stannite-type Cu2FeGeS4, Nb dopant on a Ge site (Nb_Ge), substituted fraction x = 1/4
functional: PBE
remark: not the ground state
DOS within ~0.4 eV of EF: 0.370 states/eV per atom
degree of spin polarisation around EF: -72.85 %
total spin magnetic moment of the cell: 15 μ_B
max. atomic spin moment ms: 2.967 μ_B

Ni (Fm-3m)
functional: WC
DOS within ~0.4 eV of EF: 1.577 states/eV per atom
degree of spin polarisation around EF: -66.03 %
max. atomic spin moment ms: 0.665 μ_B
Drude plasma energy ħω_p averaged over directions: 6.991 eV
bulk resistivity × MFP, directional mean: 4.083 10⁻¹⁶ Ω m²
expt.: ordered moment 0.6 μB (fcc, for Ni, 0 K, neutron diffraction), plasma energy 4.88 eV (Drude fit by eye to infrared optical constants); Ni (Fm-3m): product of resistivity and mean free path 18.3 10⁻¹⁶ Ω m² (film, 295 K, by Fuchs' model, Fuchs-Sondheimer fit of resistivity against thickness)

Ta2BP (R-3m, No. 166), neutral C at an interstitial site (C_i), 28 atoms per supercell
functional: r²SCAN
DOS within ~0.4 eV of EF: 0.331 states/eV per atom

Ga2Al2N3P (P3m1, No. 156)
functional: PBEsol
DOS within ~0.4 eV of EF: 0.062 states/eV per atom